Computed values

At the r2SCAN+U level, Y2FeSnO7 (C2/m) shows a largest site-resolved magnetic moment of 3.95 Bohr magnetons, a μ_0M_s of 0.35 T and a min(E_non-FM) − E_FM of 11 meV per magnetic atom. At the r2SCAN+rVV10 level, geversite (platinum diantimonide) shows a V/N of 22.7 Å³/atom. Experimentally, it has a volume of 22.28 Å³/atom (diffraction). According to GGA-PBE, Mg2NiGe (I4/mmm) has a total magnetic moment per atom of 0.00 Bohr magnetons per atom. According to r²SCAN, Sr3Y2Si3O12 (Ia-3d) has a ρ_calc of 4.49 g/cm³, a decomposition energy ΔE_d (compound minus competing phases) of 19 meV/atom and a cohesive energy per atom of 6.50 eV/atom.